Computed values

At the r²SCAN level, B2 TiPt in Pm-3m, #221 shows a volume per atom of 15.8 Å³ per atom. In experiments on it, the volume is 16.26 Å³/atom (diffraction). According to PBE, 2H-SiC (initial structure: wurtzite) has a volume per atom of 10.7 Å³ per atom. In experiments on it, the volume is 10.34 Å³/atom (diffraction). At the PBEsol level, Eu2PtAu in Fm-3m (-1.2% biaxial strain in the (001) plane) shows a volume per atom of 22.6 Å³ per atom. According to PBE+D3(BJ), VCl2 in C2/m (-3% biaxial strain in the (001) plane) has a volume per atom of 19.5 Å³ per atom. At the PBE level, L12 ScGa3 in Pm-3m shows a volume per atom of 17.5 Å³ per atom. As measured, it has a volume of 17.17 Å³/atom (diffraction). At the PBE level, Ga4AlP5 in Cm (+1% biaxial strain in the (001) plane) shows a volume per atom of 21.1 Å³ per atom. At the LDA level, monoclinic Sn4S2TeSe in Pm, #6 shows a volume per atom of 25.9 Å³ per atom. According to PBEsol, tetragonal TiCoCu2 in P4mm, #99 (at 3 GPa) has a volume per atom of 11.9 Å³ per atom. According to Tersoff (force field), trigonal SiGe in P3m1, #156 has a volume per atom of 21.3 Å³ per atom. According to PBE+D3(BJ), SnZnO2 in P4mm (at 1.5 GPa) has a volume per atom of 16.2 Å³ per atom. At the PBEsol level, HfGe2SiO8 in Pm shows a volume per atom of 9.8 Å³ per atom. At the r²SCAN+rVV10 level, Ge8SiC in Imm2 shows a volume per atom of 20.1 Å³ per atom.